Benchmark for C6H14N4O6Zn (P-1)

Volume: calculated: r2SCAN+rVV10 8.76 Å³/atom | lab: 9.57 Å³/atom (297 K, diffraction)